Computed values

formula & symmetry & system & method & result & lab value \\
\hline
rock-salt NaBr & No. 225 & - & revPBE & VRH Poisson's ratio 0.247; longitudinal sound speed in the polycrystalline material 3.164 km s⁻¹; S-wave velocity of the polycrystalline material 1.833 km s⁻¹; θ_D from elastic constants 196.1 K & Poisson's ratio = 0.26 (cubic, polycrystal, 293 K), longitudinal speed of sound = 3.28 km/s (at 298 K), transverse speed of sound = 1.928 km/s (rock salt, 298 K, Hill average of single-crystal elastic constants, ultrasonic pulse), Debye temperature = 224 K (NaCl structure, from elastic constants, near 0 K) \\
rock-salt YSb & No. 225 & (001) slab, slab thickness = 15.3 Å & GGA-PBEsol & mean nearest-neighbor separation 3.022 Å; slab thickness d between the centres of the outermost atoms 12.47 Å; shortest interatomic contact 2.968 Å & - \\
Ni2ZnGa & - & slab cut parallel to the (110) plane, ~8 Å thick, outermost Ga replaced by Pb & r²SCAN & work function Φ 4.23 eV & - \\
InN & No. 216 & (110) slab, slab thickness = 12.5 Å & AM05 & γ_surf 1.36 J m-2 & - \\